Calculated properties

With PBE, we obtain for CaSn2F6 in P42/m an average volume per atom of 28.3 Å^3/atom. Experiment gives CaSn2F6 (P-1) a volume of 16.73 Å³/atom (diffraction).
Calculations on SrCaBr<sub>2</sub>F<sub>2</sub> in Pmma, no. 51 with HSE06 yield an average volume per atom of 22.6 Å^3/atom.
With r²SCAN, we obtain for Sn in Pmma an average volume per atom of 37.5 Å^3/atom. Experimentally, Sn (I41/amd) has a volume of 27.06 Å³/atom (298 K, diffraction).
With r2SCAN+U+rVV10, we obtain for cesium chromium tribromide (CsCrBr<sub>3</sub>) in P4/mbm, no. 127 an average volume per atom of 30.3 Å^3/atom. Experimentally, CsCrBr3 (P63mc) has a volume of 32.44 Å³/atom (diffraction).